Computed values

Task: estimate the r2SCAN+D3(BJ) result for a nanosheet of BiSbSeTe2.
Answer: harmonic mean of the directional hole effective masses 0.303 mₑ

Q: What does HSE06@PBE give for lead(II) zirconate [Amm2]?
A: The computed electronic band gap is 3.7 eV.

Task: estimate the DFT-PBEsol result for HfZr4WN6 [Pm].
Answer: D_calc 9.870 g/cm^3, ⟨dNN⟩ 2.218 Å, lattice parameter a 5.499 Å, lattice parameter b 3.195 Å, unit cell dimension c 7.770 Å and angle between the a and c axes of the conventional cell 90.24 degrees

Q: What does B3LYP give for B4NAs3 [Pmm2]?
A: The computed Eg^dir is 1.676 eV.

Q: What does PET-MAD-S 1.6 (machine-learned potential) give for Sn2Si6C7Ge [P3m1] (biaxially strained by -3% in the (0001) plane)?
A: The strain energy per atom is 24.91 meV/atom and the average in-plane stress (tensile positive) is -7.997 GPa.

Task: estimate the PET-OMat-S (machine-learned potential) result for LaGa2 [P6/mmm].
Answer: volume 24 Å^3/atom
As measured, it has a volume of 23.71 Å³/atom (diffraction).

Q: What does DFT-r2SCAN give for In3Ga5N8 [Pm]?
A: The harmonic mean of the directional hole effective masses is 0.346 mₑ.

Task: estimate the vdW-DF2 result for NaAgCl2 [P3m1].
Answer: effective mass of electrons 0.43 mₑ

Task: estimate the PET-MAD-S 1.6 (machine-learned potential) result for Sn2PbTe3 [P-3m1].
Answer: formation enthalpy -0.4 eV/atom

Q: What does DFT-r2SCAN give for InFeNAs [P3m1]?
A: The lowest optical phonon frequency at Γ (imaginary shown as negative) is 27.78 cm⁻¹.

Q: What does PBE+D3 give for Pb3GeSn2 [Imm2] (+1.5% shear deformation between [100] and [010])?
A: The density of states N(E) averaged over approximately EF ± 0.2 eV is 0.212 states/eV per atom, the strain energy per atom is 0.278 meV/atom and the σ_shear is 0.156 GPa.

Q: What does PET-OMat-S (machine-learned potential) give for Na3NbS4 [I-43m]?
A: The lowest optical phonon frequency at Γ (imaginary shown as negative) is 51.08 cm⁻¹.

Q: What does PET-OMat-S (machine-learned potential) give for CsRbSn2Cl6 [P4/mmm] (remark: without LO-TO splitting)?
A: The top zone-centre optical mode is 224 cm⁻¹.

Task: estimate the DFT-r2SCAN result for δ-hafnium(III) nitride.
Answer: volume 11 Å^3/atom
Experiment gives HfN (Fm-3m) a volume of 11.53 Å³/atom (diffraction).

Q: What does DFT (LDA) give for RuCoPdSi6 [Imm2] (remark: doubtful: it includes the strain energy of another functional's geometry)?
A: The formation enthalpy is -0.4 eV/atom.

Task: estimate the DFT-PBEsol result for CoPdSi2 [P4/mmm].
Answer: density of states N(E) averaged over approximately EF ± 0.2 eV 0.654 states/eV per atom and average vF 4.249 10⁵ m/s